compound & symmetry & case & functional & remark & result & measured \\
\hline
BiTlNaRb & R3m, No. 160 & - & rev-vdW-DF2 & - & calculated energy gap 0.4 eV & - \\
CdTbRbTe3 & Cmcm, No. 63 & V(Te)⁰ (4-fold site), 36-atom cell & HSE06 & not the ground state & net spin magnetic moment per cell 36 Bohr magnetons; largest atomic spin magnetic moment 5.926 Bohr magnetons & - \\
ordered Sr0.5Ca0.5Bi3 & P4/mmm, No. 123 & In(Bi) (next to 8 Bi and 4 Sr), 1 in 24 & TASK & doubtful & near-Fermi-level density of states (DOS, window half-width ≈ 0.4 eV) 0.460 states/eV per atom & - \\
CuMoTiHf & P4mm, No. 99 & V(Mo)⁰, 32-atom cell, from the pure elements & r²SCAN+SOC & doubtful: it includes the strain energy of another functional's geometry & ΔEf 2.1 eV & - \\
In3Mg2 & R-3m, No. 166 & (10-11) slab, 11.5 Å film & HISS & - & work function 3.8 eV & - \\
Ir6Sc2B & Fm-3m, No. 225 & (111) slab, 18.4 Å film & r²SCAN+SOC & - & γ_surf 2.6 J/m^2 & - \\
Mo2TaSe6 & Cm, No. 8 & - & HSE06+D3(BJ) & - & near-Fermi-level density of states (DOS, window half-width ≈ 0.2 eV) 0.289 states/eV per atom & - \\
CdS & R3m, No. 160 & (11-20) slab, 4.1 Å film & GAM & - & ionization potential (IP) 6.1 eV & CdS (P63mc): ionisation energy = 7.26 eV (photoemission) \\
Fe8Ir & I4/mmm & - & PET-OMat-S (machine-learned potential) & - & V/N 12 Å³ per atom & - \\
ZnTe & P42/mnm & (100) surface, 14.8 Å film & PBEsol & - & electron affinity χ 3.7 eV & ZnTe (zincblende, F-43m): electron affinity = 3.53 eV \\
NiSi & Pmmn, No. 59 & Au(Si), 1 in 16 & optB88-vdW & doubtful: it includes the strain energy of another functional's geometry & substitution energy E_sub 0.8 eV & - \\
RhWNb6 & I4/mmm, No. 139 & (100) slab, 4.6 Å film & r2SCAN & - & near-Fermi-level density of states (DOS, window half-width ≈ 0.2 eV) 1.201 states/eV per atom & - \\
ReMo2WSe8 & Pm, No. 6 & - & rVV10 & - & calculated energy gap 0.0 eV & - \\
BiAcNa2Se4 & P2/m, No. 10 & V(Se)⁰ (next to 1 Ac, 2 Bi and 3 Na), 32-atom cell, from the pure elements & PBEsol & - & ΔEf 2.5 eV & - \\
In4Ag2PdBa & R-3m, No. 166 & (10-10) slab, 5.4 Å film & HSEsol & doubtful & work function 3.6 eV & - \\
RhLiNa2H6 & P-3m1, No. 164 & V(Li)⁰, 60-atom cell, from the pure elements & SevenNet-l3i5+D3(BJ) (machine-learned potential) & - & ΔEf 1.6 eV & - \\